First-principles data

Task: estimate the r²SCAN result for a (10-10)-oriented surface of Mo3CP2 in R32, No. 155 (d_slab = 9.4 Å) (remark: doubtful: it includes the strain energy of another functional's geometry).
Answer: surface energy σ 2.4 J m-2

Task: estimate the SevenNet-l3i5+D3(BJ) (machine-learned potential) result for Al3InP2O10 in P1.
Answer: atomic volume 10 Å³ per atom

Q: What does r²SCAN give for a (11-20)-oriented surface of ZrVWC2 in R3m, No. 160 (d_slab = 7.7 Å)?
A: The average DOS within approximately ±0.2 eV of the Fermi level is 0.568 states/eV per atom.

Task: estimate the GGA-PBEsol result for In2Al4Ga2As5N3 in Pm, No. 6.
Answer: calculated band-gap energy 0.0 eV

Task: estimate the LDA+U result for an atomically thin sheet of CrSiTe3.
Answer: maximum local spin moment 3.519 μB

Q: What does HSE give for a (010)-oriented surface of TaNbN2 in Imm2, No. 44 (d_slab = 5.7 Å) (remark: doubtful: the step to a band edge, which was taken from another method's bands, may not hold here)?
A: The calculated band-gap energy is 0.0 eV.

Q: What does GGA-PBE give for a (0001)-oriented surface of hexagonal TaSi2 (d_slab = 8.7 Å)?
A: The average DOS within approximately ±0.2 eV of the Fermi level is 0.725 states/eV per atom.

Task: estimate the GGA-PBE result for a (100)-oriented surface of SnSi3 in Pmma, No. 51 (slab thickness 6.0 Å, H-passivated).
Answer: slab thickness between the outermost non-H nuclei 4.324 Å and closest contact distance among atoms other than hydrogen 2.357 Å

Task: estimate the optB88-vdW result for rock-salt YSb in Fm-3m.
Answer: atomic volume 30 Å³ per atom
Measurements on it find a volume of 29.28 Å³/atom (diffraction).

Task: estimate the PET-OMAD-S (machine-learned potential) result for a (11-20)-oriented surface of HfNbCN in R3m, No. 160 (d_slab = 9.5 Å).
Answer: surface energy σ 3.0 J m-2

Task: estimate the MS2 result for the (110) surface of rock-salt NaCl in Fm-3m (16.1 Å film) (remark: doubtful: it includes the strain energy of another functional's geometry).
Answer: surface energy σ 0.3 J m-2
Experimentally, NaCl (Fm-3m) has a surface energy of 0.3 J/m² (single crystal).

Task: estimate the GGA-PBE result for an atomically thin sheet of Pb3Bi5SbTe12 (remark: doubtful: it includes the strain energy of another functional's geometry).
Answer: alloy formation energy referenced to the corresponding PbBi2Te4 and PbSb2Te4 sheets -0.191 meV/atom

Q: What does revPBE give for a (0001)-oriented surface of AuAg2 in P-3m1, No. 164 (d_slab = 21.7 Å)?
A: The average DOS within approximately ±0.2 eV of the Fermi level is 0.292 states/eV per atom.

Q: What does GGA-PBE give for a (010)-oriented surface of Ta3CN2 in Amm2, No. 38 (d_slab = 9.2 Å)?
A: The mean nearest-neighbor separation is 2.058 Å, the vertical distance between the film's topmost and bottommost nuclei is 8.264 Å and the closest atom–atom distance is 1.985 Å.

Task: estimate the LDA result for a S dopant on a N site (SN) (site 2 of 2) in δ-MoN in P63mc, No. 186 (site fraction 1/16) (remark: doubtful: the average over energy may be far from the value at the Fermi level itself, and can even change the other way).
Answer: average DOS within approximately ±0.4 eV of the Fermi level 0.427 states/eV per atom

Task: estimate the r²SCAN result for Sn2BiSb3Te8 in Pm.
Answer: avg. distance from Sn to its 6 NNs 3.112 Å

Q: What does GGA-PBE give for a (001)-oriented surface of strontianite (SrCO3) (d_slab = 12.8 Å)?
A: The ionization energy is 4.5 eV.

Q: What does GGA-PBE give for the (010) surface of TaWMo in Cmmm (20.3 Å film)?
A: The mean nearest-neighbor separation is 2.731 Å, the vertical distance between the film's topmost and bottommost nuclei is 18.01 Å and the closest atom–atom distance is 2.711 Å.

Task: estimate the LDA result for luzonite-type InGa3P4.
Answer: atomic volume 21 Å³ per atom

Q: What does r²SCAN give for VBGe2 in P3m1, No. 156?
A: The atomic volume is 15 Å³ per atom.

Task: estimate the r2SCAN+SOC result for CaZn2Sb2 in P-3m1, No. 164.
Answer: average DOS within approximately ±0.4 eV of the Fermi level 0.036 states/eV per atom

Q: What does vdW-DF-cx give for a sheet of In2Te3 in R-3m (1 layer)?
A: The calculated band-gap energy is 0.0 eV.
Measurements on bulk In2Te3 (F-43m) find a band gap of 1.0 eV (298 K).

Task: estimate the r²SCAN result for Pb4SnSe5 in R-3m (remark: doubtful: it includes the strain energy of another functional's geometry).
Answer: enthalpy of formation -0.6 eV atom⁻¹

Task: estimate the PBE+D3(BJ) result for a sheet of MgHgI4 in P21/m (2 layers).
Answer: EA 4.4 eV